DFT results

| compound | space group | method | V/N [A^3/atom] | expt. |
|---|---|---|---|---|
| Pt3Pb2Te2 | Pmmn | r2SCAN+rVV10 | 24.4 | - |
| Ti6Si2B | P-62m | r2SCAN meta-GGA | 14.6 | volume 14.86 Å³/atom (diffraction) |
| La2N2S | C2/c | r2SCAN meta-GGA | 19.1 | - |
| ZrCoSi | Pnma | r2SCAN meta-GGA | 14.8 | - |
| ScAlCO | R-3m | PBE0 | 11.5 | volume 11.55 Å³/atom (293 K, diffraction) |
| DyICl2 | C2/m | rev-vdW-DF2 | 34.2 | - |
| Mn2Pd5Sn | Pbam | r2SCAN+rVV10 | 15.3 | - |
| Nb3Se2 | I4/mmm | rev-vdW-DF2 | 19.5 | - |
| Fe14GaGe | Cmmm | r2SCAN meta-GGA | 12.0 | - |
| NdCoAl4 | Pmma | r2SCAN meta-GGA | 17.5 | - |
| PmCu3 | P6_3/mmc | r2SCAN meta-GGA | 17.5 | - |
| Pr2Rh2Cu | C2/c | r2SCAN meta-GGA | 20.9 | - |
| AgAsO3 | R-3 | r2SCAN meta-GGA | 11.9 | AgAsO3 (Pca21): volume 13.57 Å³/atom (diffraction) |
| MgCr2B6 | Immm | r2SCAN meta-GGA | 8.9 | - |
| Li2ZnGeSe4 | I-4 | r2SCAN meta-GGA | 23.4 | Li2ZnGeSe4 (Pc): volume 23.15 Å³/atom (296 K, diffraction) |
| NdCu3S3 | R-3 | HSE06 hybrid DFT | 18.7 | - |
| LiCoSbO4 | Imma | r2SCAN+U+rVV10 | 11.3 | - |
| RbNa3Ag8 | P3m1 | r2SCAN meta-GGA | 22.1 | - |
| LaFe2Al10 | Cmcm | r2SCAN meta-GGA | 15.9 | - |
| ZrTa2N4 | Cmcm | r2SCAN meta-GGA | 11.2 | - |
| Cu2InAlO4 | P-3m1 | r2SCAN meta-GGA | 11.7 | - |
| BaB2S4 | Cc | r2SCAN meta-GGA | 21.6 | volume 20.99 Å³/atom (diffraction) |
| Nb3SbTe3 | P63/m | r2SCAN+rVV10 | 25.7 | - |
| ScNi2Ge | Pnma | r2SCAN meta-GGA | 14.2 | - |